Na2ThP2 (P-3m1), substitutional Si impurity at the P site, 1 in 18 by r²SCAN → M_tot per cell 1 μ_B, largest on-site spin moment 0.361 μ_B
ScCuSnS3 (Cmc21), (110) surface, 10.8 Å film by r²SCAN → IP 5.27 eV
InGeTe3 (P21/m) by LDA → near-Fermi-level density of states (DOS, window half-width ≈ 0.2 eV) 0.391 states/eV per atom
LaIr2Al2, slab cut parallel to the (100) plane, about 8 Å thick (on the ordered crystal's own axes) by LDA → near-Fermi-level density of states (DOS, window half-width ≈ 0.2 eV) 0.563 states/eV per atom
Pd6CuIn5 (C2/m), neutral Cu antisite on the In site (site 3 of 3), 24-atom cell by r2SCAN+D3(BJ) → near-Fermi-level density of states (DOS, window half-width ≈ 0.4 eV) 0.361 states/eV per atom
In5P3As2 (100) surface (C2), 18.8 Å film by optB86b-vdW → computed bandgap 0.69 eV; vs experimental value: In5P3As2 (alloy, F-43m): band gap = 0.93 eV (film, 4 K, photoluminescence)
thortveitite-type manganese pyroarsenate (110) surface, 5.2 Å film by r²SCAN (remark: not the ground state; doubtful: the result may have an error that comes from the set-up or the analysis) → largest on-site spin moment 4.304 μ_B
CaCO3 (P-1), (001) surface, 12.5 Å film by r²SCAN → E_surf 0.42 J m-2; vs experimental value: CaCO3 (R-3c): surface energy = 0.23 J/m² (single crystal, 298 K)